DFT results

ordered W0.5Mo0.5Se2 (space group Pmmn), two-dimensional structure, 1 layer
functional: r²SCAN+D3(BJ)-ATM
formation energy: -0.63 eV per atom

tetradymite-type Sb2SeTe2 (space group R-3m)
functional: PET-MAD-S 1.6+D3(BJ) (machine-learned potential)
formation energy: -0.22 eV per atom

BiInSb2Te6 (space group Cm), two-dimensional structure, 1 layer
functional: PBE+D3(BJ)
formation energy: -0.09 eV per atom

InGaNSb (space group R3m)
functional: PBEsol
formation energy: 0.10 eV per atom

β-quartz SiO2
functional: MACE-MPA-0+D3(BJ) (machine-learned potential)
formation energy: -2.99 eV per atom
experiment: SiO2 (low quartz (α-quartz), P3121): formation enthalpy -910.9 kJ/mol, or -3.147 eV/atom (298 K)

In2GeSiO7 (space group Cm)
functional: LDA
remark: doubtful: it includes the strain energy of another functional's geometry
formation energy: -2.22 eV per atom

ordered Zr0.5Ti0.5Si (space group Pmc21)
functional: PBE
formation energy: -0.82 eV per atom

Sr2ZrRuO6 (space group C2/m)
functional: PBE
formation energy: -2.48 eV per atom

In3GaAlP5 (space group R3m)
functional: PBEsol
formation energy: -0.29 eV per atom

A15 Nb3Al (space group Pm-3n)
functional: rVV10
remark: doubtful: it includes the strain energy of another functional's geometry
formation energy: -0.17 eV per atom
experiment: formation enthalpy -77 kJ/mol (powder, 298 K, Knudsen effusion vapour pressure)

Sn2SiGeSe6S2, two-dimensional structure
functional: PBEsol+D3(BJ)
formation energy: -0.25 eV per atom

Sb2S3, sheet
functional: PET-OMAD-S (machine-learned potential)
formation energy: -0.25 eV per atom

spinel Fe2GaO4
functional: rSCAN
remark: doubtful: it includes the strain energy of another functional's geometry
formation energy: -1.78 eV per atom

HfSi2N4 (space group R3m)
functional: SevenNet-l3i5 (machine-learned potential)
formation energy: -1.00 eV per atom

orthorhombic PdSi
functional: PBEsol
formation energy: -0.63 eV per atom
experiment: formation enthalpy -57.7 kJ/mol, or -0.299 eV/atom (298 K)

NaBiCl4 (space group C2/m)
functional: r2SCAN
remark: doubtful: it includes the strain energy of another functional's geometry
formation energy: -1.44 eV per atom

CoNiTe4 (space group P-3m1)
functional: LDA
remark: doubtful: it includes the strain energy of another functional's geometry
formation energy: -0.25 eV per atom

BaZrTe6 (space group Amm2)
functional: PBE+D3(BJ)
formation energy: -0.70 eV per atom

HfZrGe2O8 (space group Pm)
functional: r²SCAN+D3(BJ)
formation energy: -2.71 eV per atom

MgZnSSe (space group P3m1)
functional: PET-MAD-S 1.6 (machine-learned potential)
formation energy: -1.26 eV per atom

TlBiTe2 (space group R-3m)
functional: MS2
remark: doubtful: it includes the strain energy of another functional's geometry
formation energy: -0.26 eV per atom

Zr2Br7Cl (space group P1)
functional: PET-MAD-S 1.6+D3(BJ) (machine-learned potential)
formation energy: -1.86 eV per atom

W2MoSi6 (space group C222)
functional: r2SCAN
remark: doubtful: it includes the strain energy of another functional's geometry
formation energy: -0.30 eV per atom

ordered Si0.375Ge0.625 (space group P-43m)
functional: LDA
formation energy: 0.02 eV per atom